Calculated properties

RPBE predicts that the (001) surface of AuGeSiP3 (space group Cm) has a RPBE-calculated oxygen adsorption energy ΔE_O* of -0.28 eV, a ΔE_CO* (RPBE) of -0.15 eV and an O adsorption energy minus CO adsorption energy (RPBE) of -0.13 eV. r2SCAN predicts that an AgGa$_5$Rh$_6$(100) slab (space group No. 65) has an E$_{vac}$ − E$_F$ of 4.72 eV. HSE06 gives perovskite CaHfS$_3$ a calculated band gap of 2.32 eV. r2SCAN predicts that the (103) surface of PrNi2P2 (space group I4/mmm) (no spin) has an E$_{vac}$ − E$_F$ of 3.69 eV. r2SCAN predicts that a dilute Mn solute in Hf3TiN (space group C2/m) has an enthalpy of dissolution per Mn atom of 0.71 eV, a ΔH$_{sol}$(Mn) at saturation of 0.98 eV and a misfit volume of Mn of -6.0 Å³. HSE06 gives Bi$_4$MnO$_{18}$Si$_5$ (space group No. 6) a volume of 14.1 Å^3/atom. r²SCAN+U predicts that NiO$_6$V$_2$ (space group No. 12) (remark: the magnetic order is undecided) has a net spin moment of 0.00 μB/atom. r²SCAN+rVV10 predicts that a K$_2$Se$_3$Te(100) slab (space group No. 14) has an IP of 5.36 eV. HSE06 gives Sr3Sc2O6 (space group I4/mmm) a calculated band gap of 4.04 eV. r2SCAN predicts that Hf5Ga3 (space group P63/mcm) has a volume of 19.4 Å^3/atom. In the lab, Hf5Ga3 (P63/mcm) shows a volume of 19.48 Å³/atom (diffraction). r2SCAN gives the (102) surface of ZnSiAsP (space group I212121) an IP of 5.44 eV. r2SCAN gives Bi$_2$O$_8$Ra$_3$ (space group No. 166) a formation energy per atom of -1.86 eV/atom. r²SCAN+rVV10 gives La$_2$N$_2$S (space group No. 15) a density of 5.94 g cm⁻³, an energy relative to competing phases of -53 meV/atom and an E$_{coh}$ per atom of 6.07 eV/atom. r2SCAN predicts that O$_7$W$_2$Y$_2$ (space group No. 160) has a volume of 12.2 Å^3/atom. G0W0 with spin-orbit coupling gives AlIn$_2$N$_3$ (space group No. 36) a calculated band gap of 2.20 eV. r²SCAN+rVV10 predicts that Ac$_2$Bi$_9$Sr (space group No. 123) has a B$_0$ of 53 GPa. HSE06 predicts that GaK$_2$NaP$_2$ (space group No. 72) has a volume of 25.6 Å^3/atom. Experiment gives GaK2NaP2 (Ibam) a volume of 25.56 Å³/atom (diffraction). r2SCAN predicts that AlO$_6$TeY (space group No. 163) has a volume of 11.8 Å^3/atom. r²SCAN+rVV10 gives NaInGeSe4 (space group P21/c) an elastic shear modulus of 8 GPa and a modulus of elasticity of 21 GPa. r2SCAN predicts that GeK$_2$O$_4$Zn (space group No. 29) has an elastic shear modulus of 27 GPa and a modulus of elasticity of 71 GPa. r2SCAN predicts that Co$_2$GeMn (space group No. 63) has a site magnetic moment (max.) of 3.23 μ_B, a μ_0M_s of 1.27 T, a magnitude of the spin polarization at the Fermi level of 59 % and a magnetic energy difference ΔE = E$_{other}$ − E$_{FM}$ (lowest-energy other order) of 91 meV per magnetic atom. Measurements on Co2GeMn (Fm-3m) find a saturation magnetisation of 1.307 T (bulk). Measurements on Co2GeMn (Fm-3m) find an ordered moment of 3.25 μB (for Mn, XMCD). r2SCAN gives LuO$_4$Y (space group No. 8) a depth of the electron polaron state below the conduction band minimum of 4.32 eV, an E$_{ST}$ (electron) of 2.76 eV and a Lu-centered electron polaron level depth of 0.00 eV. r²SCAN+rVV10 predicts that AuPSr$_2$ (space group No. 11) has an elastic shear modulus of 26 GPa and a modulus of elasticity of 66 GPa. r²SCAN+rVV10 gives a F$_8$HfPb$_2$(100) slab (space group No. 12) a surface formation energy of 0.33 J m-2. r²SCAN+U predicts that a scheelite-type CaO$_4$W(101) slab has a surface formation energy of 0.70 J m-2. r²SCAN+rVV10 predicts that As$_2$CoO$_6$ (space group No. 162) has a net spin moment of 0.00 μB/atom. r2SCAN predicts that a Ge$_{32}$IrSi$_{31}$(110) slab (space group No. 215) has a surface formation energy of 1.34 J m-2. r²SCAN+rVV10 gives BiSbTe$_4$Tl$_2$ (space group No. 10) a calculated band gap of 0.34 eV. r²SCAN+rVV10 gives MnPdF6 (space group R-3) an elastic shear modulus of 31 GPa and a modulus of elasticity of 78 GPa. r2SCAN gives HfN$_5$Ti$_5$ (space group No. 8) a density of 6.86 g cm⁻³, an energy relative to competing phases of 22 meV/atom, an E$_{coh}$ per atom of 6.71 eV/atom and an electronic density of states at the Fermi level N(E$_F$) of 0.44 per eV per atom. HSE06 predicts that FeNb$_2$O$_6$ (space group No. 60) has a calculated minimum direct band gap of 2.00 eV. When it is measured, the band gap is 2.08 eV (columbite, Fe2+ to Nb5+ charge transfer). revTPSS predicts that SiTa$_2$V$_3$ (space group No. 194) has a calculated band gap of 0.00 eV.